Crystal, Space group, lab value, Method, Result
CaF2, Fm-3m, "zone-centre TO phonon 261 cm⁻¹ (cubic, 298 K)", vdW-DF2, TO(Γ) frequency 245 1/cm
β-ferrous sulfate, -, "volume 11.81 Å³/atom (293 K, diffraction)", BLYP, average volume per atom 13 Å^3/atom
kesterite copper zinc germanium selenide, -, "a = 5.603, c = 11.045 Å (kesterite)", r2SCAN+D3, lattice parameter a 5.567 Å; c lattice constant 11.043 Å
rock salt potassium bromide, -, bulk modulus 14.9 GPa (300 K), AM05, compression modulus 13 GPa